Calculated properties

LiVSe2 (R-3m) by HSE06 -> largest spin moment on one atom 1.834 μB
Li2TiMoO4 (P-6m2), on the lattice of Li2HfMoO4 by PBEsol (remark: doubtful) -> largest spin moment on one atom 0.293 μB
spinel Mg2VO4, antiferromagnetic order between adjacent (001) planes by r2SCAN -> largest spin moment on one atom 0.994 μB, energy relative to the ferromagnetic start 32.76 meV per V atom
Ni2Bi3O7 (Cmc2_1) by r2SCAN -> largest spin moment on one atom 1.610 μB
CsNdO2 (I4_1/amd) by PBE -> largest spin moment on one atom 2.877 μB
Bi2Fe2Co2O9 (P21/c) by PBE+U -> largest spin moment on one atom 4.270 μB
MnFeGaO4 (Imma) by PBE+U -> largest spin moment on one atom 4.540 μB
SrGd2Nb2O9 (Cmc2_1) by PBE+U -> largest spin moment on one atom 6.840 μB
dichromium trisulfide (R-3) by r2SCAN -> largest spin moment on one atom 2.797 μB; vs experiment: ordered moment = 1.72 μB (β, for Cr, 4.2 K, Cr I site)
Cr2OSeBr2 (Pmm2), lattice parameters set to Cr2OSBr2 values by rev-vdW-DF2 -> largest spin moment on one atom 3.032 μB
manganese metagermanate (R3c) by PBE -> largest spin moment on one atom 4.289 μB; vs experiment: MnGeO3 (orthopyroxene (enstatite type), Pbca): ordered moment = 4.27 μB (for Mn, 4.2 K, first Mn sublattice, neutron diffraction)
lithium ferrophosphate (R-3), (0001) plane strained biaxially by +4.5%, remaining dimensions unchanged by LDA+U (remark: not the ground state) -> largest spin moment on one atom 3.731 μB; vs experiment: unstrained LiFePO4 (olivine, orthorhombic, Pnma): ordered moment = 4.09 μB (for Fe, quoted from earlier work)